DFT results

In experiments on undoped TiO2 (anatase, I41/amd), the band gap is 3.2 eV. At the HSE06 level, Yb substituting for Ti in TiO2 in Fd-3m (25% Yb) (remark: doubtful) shows a theoretical maximum gap around the Fermi energy of 3.650 eV.